LaAgBi2 (P4/nmm) was studied in r²SCAN, where its mass per unit volume equals 9.65 g cm⁻³ and its D(E_F) equals 0.366 per eV per atom.
Within r²SCAN, monoclinic Li3GaF6 (C2/m) is found to have a net magnetic moment μ of 0.00 μB per atom.
cubic LiYRhSb (F-43m) was studied in r²SCAN, where its net magnetic moment μ equals 0.00 μB per atom.
Within DD-RSH-CAM with spin-orbit coupling, trigonal BaSrNH (P3m1) is found to have a computed energy band gap of 3.19 eV.
rhombohedral MoN2H2 (R3m) was studied in vdW-DF3-opt2, where its E_f equals -0.56 eV atom⁻¹.
Within r²SCAN, kyawthuite (BiSbO4) (C2/c) is found to have a shear modulus of 64 GPa and a Young's modulus of elasticity of 159 GPa.
monoclinic NaSnBr3 (Cc) was studied in r2SCAN+rVV10, where its volume per atom equals 32.5 Å³/atom.
monoclinic HfTi2S6 (C2/m) was studied in r²SCAN, where its net magnetic moment μ equals 0.00 μB per atom.
NaBiZn2Te4 (P-3m1) was studied in r2SCAN+rVV10, where its static dielectric constant ε_0 equals 24.6.
rhombohedral ZrOS (R-3m) was studied in r²SCAN, where its E_f equals -2.74 eV atom⁻¹.
Within r²SCAN, MnP-type PtSi is found to have a solar absorptance of a flat surface of 52 %, a plasmonic figure of merit −ε′/ε″ at 633 nm of 0.00, a reflectance (633 nm) of 40 %, a visible light transmittance of a film 10 nm thick of 32 %, a reflectance difference between polarizations at 633 nm of 5 points and an E_p,mid/E_p,max of the three principal plasma energies of 0.99.
gamma-TeO2 (P212121) was studied in HSE06, where its computed smallest direct band-gap energy E_g,dir equals 4.57 eV, its mass per unit volume equals 5.37 g cm⁻³ and its decomposition energy ΔE_d (compound minus competing phases) equals 6 meV/atom. In experiments on TeO2 (alpha-TeO2 (paratellurite), P41212), the smallest direct gap is 3.79 eV (powder, diffuse reflectance spectroscopy). In experiments on TeO2 (paratellurite, P41212), the density is 5.9 g/cm³ (single crystal, 293 K).
Within PBEsol, orthorhombic Li2Sb (Pmmn) is found to have an E_f of -0.59 eV atom⁻¹.
Within r²SCAN, monoclinic K2S2O5 (P21/m) is found to have a mass per unit volume of 2.34 g cm⁻³, a decomposition energy ΔE_d (compound minus competing phases) of 104 meV/atom and a cohesive energy of 4.12 eV atom⁻¹. In experiments on it, the density is 2.3 g/cm³ (298 K).
Within an independent-particle absorption spectrum (r2SCAN, shifted to HSE06's gap), orthorhombic Nb2Pd3S8 (Pbam) (remark: by direct transitions alone, 0.12 eV above the indirect gap) is found to have a photon energy at which the absorption coefficient reaches 1 μm⁻¹ of 1.37 eV.
Within r2SCAN+rVV10, CoHf2Te2 (P63/mmc) is found to have a maximum atomic magnetic moment μ_max of 1.11 μB, a saturation magnetisation μ_0M_s of 0.01 T, an abs((N_↑ − N_↓)/(N_↑ + N_↓)) at E_F of 47 % and an energy gain of the FM state over the most stable alternative spin configuration of 5 meV per magnetic atom.
tetragonal Li4MoPdSi2 (P-4m2) was studied in PBEsol, where its volume per atom equals 13.6 Å³/atom.
Within r2SCAN+rVV10, anti-K2NiF4-type Ca4Sb2O is found to have a net magnetic moment μ of 0.00 μB per atom.
monoclinic K2Ge3O7 (C2/c) was studied in r2SCAN+rVV10, where its volume per atom equals 15.4 Å³/atom.
rhombohedral Ho5O7Cl (R-3m) was studied in r2SCAN+D4, where its volume per atom equals 14.4 Å³/atom.
Within r2SCAN+rVV10, Cs2HfCl6 (Fm-3m) is found to have a maximum eigenvalue of the hole effective-mass tensor of 2.45 m0, a separation ΔE between the top valence band and the next lower band at the hole band edge of 0.00 eV, a minimum energy separation to the next conduction band for states near the CBM of 0.00 eV, a smallest separation ΔE_min to the next band for near-edge hole states of 0.00 eV, an energy of the lowest opposite-spin conduction state above the conduction band minimum of 0.00 eV and a magnitude of the exchange splitting of the valence band edge of 0.00 eV.
Within r2SCAN, from the optical spectrum, CsCl-type YAu is found to have an ω_p,intra of 5.55 eV.
cubic CaIn3 (Pm-3m) was studied in r²SCAN, where its net magnetic moment μ equals 0.00 μB per atom.
tetragonal CsBF4 (I41/amd) was studied in r²SCAN, where its net magnetic moment μ equals 0.00 μB per atom.
tetragonal NdB4 (P4/mbm) was studied in r2SCAN+rVV10, where its volume per atom equals 10.8 Å³/atom. When NdB4 (P4/mbm) is measured, the volume is 10.56 Å³/atom (diffraction).
tetragonal Ba(SCN)2 (I4cm) was studied in r²SCAN, where its net magnetic moment μ equals 0.00 μB per atom.
Within r2SCAN, of the electrons alone, at long wavelengths, monoclinic LaB2N3 (Cm) is found to have an index of refraction of 2.351 and a Δn of 0.125.
Within r²SCAN, tetragonal W3P (I-42m) is found to have a net magnetic moment μ of 0.00 μB per atom.
Within HSE06+D3, triclinic Zr3Po3Cl14 (P-1) is found to have a computed smallest direct band-gap energy E_g,dir of 1.92 eV, a mass per unit volume of 4.07 g cm⁻³ and a decomposition energy ΔE_d (compound minus competing phases) of 26 meV/atom.
Within DD-r2SCANH with spin-orbit coupling, monoclinic BiAsO3 (P21/m) is found to have a minimum direct energy gap less the fundamental gap with the dielectric-dependent hybrid DD-r²SCANH of 0.08 eV.
Within r²SCAN, HfBeB (P-6m2) is found to have a mass per unit volume of 9.76 g cm⁻³, a cohesive energy of 6.11 eV atom⁻¹ and a D(E_F) of 0.30 per eV per atom.
Within r2SCANh, Nb2Al (P-3m1) is found to have an E_f of -0.20 eV atom⁻¹.